DFT results

compound & symmetry & case & method & remark & highest Γ-point phonon frequency [cm-1] & experiment \\
\hline
L10 PdFe & P4/mmm & - & GGA-PBEsol & without LO-TO splitting & 250 & - \\
SbGaS2Te & Imm2 & - & PET-OMAD-S (machine-learned potential) & without LO-TO splitting & 326 & - \\
orthorhombic lead titanate & Amm2 & - & GGA-PBE & without LO-TO splitting & 593 & PbTiO3 (tetragonal perovskite, P4mm): highest zone-centre phonon 626.8 cm⁻¹ (ceramic, 300 K, unpolarised Raman) \\
cubic IrCu2Ti & F-43m & - & SevenNet-0 (machine-learned potential) & without LO-TO splitting & 184 & - \\
cubic GeCO4 & F-43m & - & GGA-PBE & without LO-TO splitting & 1232 & - \\
double perovskite Ba2CaTeO6 & - & at 6 GPa & GGA-PBE & without LO-TO splitting & 748 & Ba2CaTeO6 (Fm-3m) at ambient pressure: highest zone-centre phonon 748 cm⁻¹ (powder, Raman) \\
Bi2FeAlO6 & C2/m & - & SevenNet-0 (machine-learned potential) & without LO-TO splitting & 641 & - \\
germanium selenide & - & 2D sheet, at the lattice parameters of GeTe & LDA & without LO-TO splitting & 233 & - \\
hexagonal Co2AlCu & P-6m2 & - & EAM (force field) & without LO-TO splitting & 320 & - \\
tetragonal MgZn2O3 & I-4m2 & (001) in-plane biaxial strain of +1.2% & SevenNet-l3i5 (machine-learned potential) & without LO-TO splitting & 554 & - \\
tetragonal ordered Si0.5Ge0.25Sn0.25 & P-4m2 & (001) in-plane biaxial strain of -1% & GGA-PBEsol & without LO-TO splitting & 379 & - \\
monoclinic HfSnTi2O8 & P2 & - & PET-OMat-S (machine-learned potential) & without LO-TO splitting & 776 & - \\
trigonal ordered In0.5Al0.5N & P3m1 & (0001) in-plane biaxial strain of +1.5% & r²SCAN+D3(BJ) & without LO-TO splitting & 719 & - \\
orthorhombic Ga3PAs2 & Imm2 & - & GGA-PBEsol & without LO-TO splitting & 354 & - \\
Sb2Se2Te & - & 2D sheet & r²SCAN & without LO-TO splitting & 198 & - \\
orthorhombic ordered Hf0.5Zr0.5WMo & Imm2 & - & PET-MAD-S 1.6 (machine-learned potential) & without LO-TO splitting & 287 & - \\
rhombohedral PtNiTe2 & R3m & - & LDA & without LO-TO splitting & 241 & - \\
monoclinic ordered MgS0.6Se0.4 & Cm & - & PET-OMat-S (machine-learned potential) & without LO-TO splitting & 353 & - \\
trigonal As4AlGaN3P3 & P3m1 & - & PET-OMat-S (machine-learned potential) & doubtful: it relaxed to a cell whose proportions differ from the given one's by over 8%; without LO-TO splitting & 674 & - \\
monoclinic YIn4N5 & C2/m & at the lattice parameters of YSc4N5 & MACE-MPA-0 (machine-learned potential) & without LO-TO splitting & 570 & - \\
Ga5PAs4 & I-4 & - & PET-OMat-S (machine-learned potential) & without LO-TO splitting & 332 & - \\
cubic TiBiO3 & Pm-3m & - & PET-OMat-S (machine-learned potential) & without LO-TO splitting & 485 & - \\
trigonal In2GaAs3 & P3m1 & (0001) in-plane biaxial strain of +1.5% & GGA-PBEsol & without LO-TO splitting & 243 & - \\
tetragonal ordered Mg0.75Zn0.25O & P4/mmm & at 20 GPa & r²SCAN & without LO-TO splitting & 680 & - \\
B2 LaMg & - & - & PET-OMAD-S (machine-learned potential) & without LO-TO splitting & 191 & - \\
tetragonal MoNb & P4/mmm & at the lattice parameters of MoNi & PET-OMat-S (machine-learned potential) & without LO-TO splitting & 400 & - \\
zinc-blende Si0.5Ge0.5 & - & +2.25% [110]/[001] shear strain & GFN1-xTB (tight binding) & without LO-TO splitting & 338 & Si0.5Ge0.5 (diamond-type random alloy, Fd-3m): highest zone-centre phonon 490 cm⁻¹ (film, 300 K, Raman scattering) \\
gallium triiodide & - & 2D sheet, at the lattice parameters of InI3 & GGA-PBE & without LO-TO splitting & 189 & - \\
hcp Ru & P63/mmc & -1.5% biaxial strain in the (10-10) plane & GGA-PBEsol & without LO-TO splitting & 296 & - \\
4H-copper & P6_3/mmc & - & GFN1-xTB (tight binding) & without LO-TO splitting & 149 & - \\
L10 AuCu & P4/mmm & +0.5% biaxial strain in the (001) plane & PET-OMat-S (machine-learned potential) & doubtful: it relaxed to a cell whose proportions differ from the given one's by over 8%; without LO-TO splitting & 187 & - \\
rhombohedral ordered MgSn0.5Si0.5O3 & R3 & ε_[0001] = +2.4%, uniaxial & GGA-PBE & without LO-TO splitting & 663 & - \\